Calculated properties

Task: estimate the r²SCAN result for Mn<sub>3</sub>Sc<sub>3</sub>SiP<sub>2</sub> in P-62m.
Answer: max. atomic moment 3.09 Bohr magnetons, magnetization 0.66 T, magnitude of the spin polarization at the Fermi level 16 % and ferromagnetic stabilization energy relative to the lowest competing magnetic order 28 meV per magnetic atom

Q: What does r2SCAN+rVV10 give for rubidium silver gallium iodide (Rb<sub>2</sub>AgGaI<sub>6</sub>) in P2<sub>1</sub>/c?
A: The density is 4.97 g/cm3, the energy relative to competing phases is 83 meV atom⁻¹ and the cohesive energy (E<sub>coh</sub>) is 2.57 eV atom⁻¹.

Q: What does GGA-PBE give for intermetallic HfCu in P4/nmm (no spin)?
A: The bulk modulus K is 127 GPa.

As measured, KMgBi (P4/nmm) has a band gap of 0.02 eV (single crystal, 5.2 K, scanning tunnelling spectroscopy).
Task: estimate the DD-r2SCANH with spin-orbit coupling result for intermetallic KMgBi in P4/nmm.
Answer: calculated band gap E<sub>g</sub> 0.9 eV

Task: estimate the an optimally tuned hybrid with spin-orbit coupling result for BaSi3P2Se4 in C2.
Answer: calculated band gap E<sub>g</sub> 3.0 eV

Task: estimate the r²SCAN result for intermetallic BaInSn in Imm2.
Answer: net magnetization 0.0 Bohr magnetons per atom

Q: What does r²SCAN give for platinum iridium sulfide (PtIr<sub>3</sub>S<sub>6</sub>) in Pc?
A: The atomic volume is 16 Å³/atom.

Task: estimate the HSE result for ScSb<sub>2</sub>S<sub>4</sub>I in P2<sub>1</sub>/m.
Answer: calculated band gap E<sub>g</sub> 1.9 eV